1. CaNi2Si (space group P63/mmc): revTPSS density of states N(E) averaged over approximately E_F ± 0.2 eV 0.555 states/eV per atom
2. InBiGaAlSb4 (space group Aem2), -1% biaxial strain in the (100) plane: r2SCAN meta-GGA unit-cell edge length a 9.185 Å, b lattice parameter 8.988 Å, unit-cell edge length c 13.13 Å, volumetric mass density 5.563 g/cc, ⟨d_NN⟩ 2.746 Å, shortest Ga–X distance (X in the first shell) 2.685 Å
3. In2GaAlP2As2 (space group Pm), +1.2% biaxial strain in the (010) plane: SevenNet-0 (machine-learned potential) strain energy E_s 2.357 meV/atom, average in-plane normal stress (+ tensile, − compressive) 1.266 GPa
4. CaH2O2, free-standing 2D crystal: r2SCAN meta-GGA ionization energy 5.2 eV
5. MgZn5O6 (space group C222), +3% uniaxial strain along [001], other dimensions held: r2SCAN+rVV10 hole effective mass (harmonic mean over directions) 0.624 m_0
6. PbZrO3 (lead(II) zirconate) (space group Amm2), +1.12% shear strain between [001] and [010]: DFT (PBE) calculated band-gap energy 2.7 eV
7. siderite (iron(II) carbonate), on the lattice of MnCO3: DFT (PBEsol) density of states N(E) averaged over approximately E_F ± 0.2 eV 1.119 states/eV per atom, maximum local spin moment 3.466 Bohr magnetons; vs experimental value: unstrained FeCO3 (calcite type, R-3c): ordered moment = 5 μB (for Fe, neutron diffraction)
8. Cs2NaAlCl6 (space group Fm-3m): optB88-vdW m_e* 0.42 m_0
9. In2GaN3 (space group Cc): RPBE volume 15 Å³ per atom
10. BiLaO3 (space group R3c): DFT (PBEsol) enthalpy of formation -2.4 eV per atom
11. niobium indium carbide MAX phase: optB88-vdW calculated band-gap energy 0.0 eV; vs experimental value: band gap = 0 eV (a metal, no gap)
12. VNb2TaO8 (space group P2/m), +2% uniaxial strain along [100]: DFT (PBE) (remark: doubtful) density of states N(E) averaged over approximately E_F ± 0.4 eV 0.568 states/eV per atom, spin polarization ratio near the Fermi energy -3.27 %, maximum local spin moment 0.197 Bohr magnetons, strain energy E_s 1.951 meV/atom
13. LiInO2 (space group R-3m): MS2 (remark: doubtful: it includes the strain energy of another functional's geometry) enthalpy of formation -1.8 eV per atom
14. Sr2Fe2O5 (space group Cc): PBE+U unit-cell edge length a 16.64 Å, b lattice parameter 5.761 Å, unit-cell edge length c 5.592 Å, β (conventional cell) 109.6 degrees
15. Fe3GaBi (space group R-3m), +1.6% biaxial strain in the (0001) plane, other dimensions held: DFT (PBE) ⟨d_NN⟩ 2.587 Å, shortest Bi–X distance (X in the first shell) 2.758 Å, maximum distance from Bi to its first-shell neighbors 3.586 Å
16. HfO2 (hafnium(IV) oxide) (space group P4_2/nmc): vdW-DF-cx softest optical mode frequency at q = 0 (negative if unstable) 86.46 cm⁻¹
17. TaW3 (space group Fm-3m): MACE-MPA-0 (machine-learned potential) volume 17 Å³ per atom
18. LaFe2P2 (space group I4/mmm), +1.6% biaxial strain in the (001) plane: MACE-MPA-0 (machine-learned potential) strain energy E_s 5.579 meV/atom, average in-plane normal stress (+ tensile, − compressive) 3.598 GPa
19. ZrVMoSi6 (space group P2): r2SCAN meta-GGA density of states N(E) averaged over approximately E_F ± 0.2 eV 0.339 states/eV per atom
20. MnSe (manganese monoselenide) (space group Cmc2_1), +2% uniaxial strain along [010]: DFT (PBEsol) net spin moment 0.0 μ_B/atom
21. Hf2SiGe3N8 (space group Cm): DFT (PBEsol) volume 11 Å³ per atom
22. ordered Ta0.5Nb0.5C (space group P4/mmm): PET-OMat-S (machine-learned potential) Voigt–Reuss–Hill shear modulus 166.9 GPa, Young's modulus (Voigt–Reuss–Hill average) 422.6 GPa, elastic modulus C11 511.5 GPa, elastic modulus C12 248.2 GPa, elastic modulus C13 141.2 GPa, elastic modulus C33 619.7 GPa
23. ordered Mg0.5Zn0.5O (space group P3m1): SevenNet-0 (machine-learned potential) bulk modulus 124 GPa
24. SiGe (space group P63/mmc): WC density of states N(E) averaged over approximately E_F ± 0.2 eV 0.363 states/eV per atom, average v_F 11.17 10⁵ m/s
25. Bi2ScAlO6 (space group P4/mmm): MACE-MPA-0 (machine-learned potential) softest optical mode frequency at q = 0 (negative if unstable) -272.1 cm⁻¹
26. HgZnS2 (space group P3m1): DFT (PBEsol) calculated min. direct gap 0.386 eV
27. B2 MnZn (space group Pm-3m): SevenNet-0 (machine-learned potential) volume 14 Å³ per atom; vs experimental value: volume = 14.47 Å³/atom (diffraction)
28. Ge2Au2Te5 (space group P-3m1): rev-vdW-DF2 volume 26 Å³ per atom
29. In2O3 (diindium trioxide) (space group Fdd2): PET-MAD-S 1.6 (machine-learned potential) volume 12 Å³ per atom; vs experimental value: In2O3 (R-3c): volume = 12.61 Å³/atom (diffraction)
30. Fe6PtAu (space group P4/mmm), +1.5% uniaxial strain along [110]: MACE-MPA-0 (machine-learned potential) volume 13 Å³ per atom
31. InScO3 (space group C2/m): MACE-MPA-0 (machine-learned potential) volume 13 Å³ per atom
32. VNbO4 (space group Cmmm), -1% biaxial strain in the (100) plane: DFT (PBE) unit-cell edge length a 6.647 Å, b lattice parameter 6.664 Å, unit-cell edge length c 2.971 Å, volumetric mass density 5.245 g/cc, ⟨d_NN⟩ 1.988 Å, shortest Nb–X distance (X in the first shell) 2.005 Å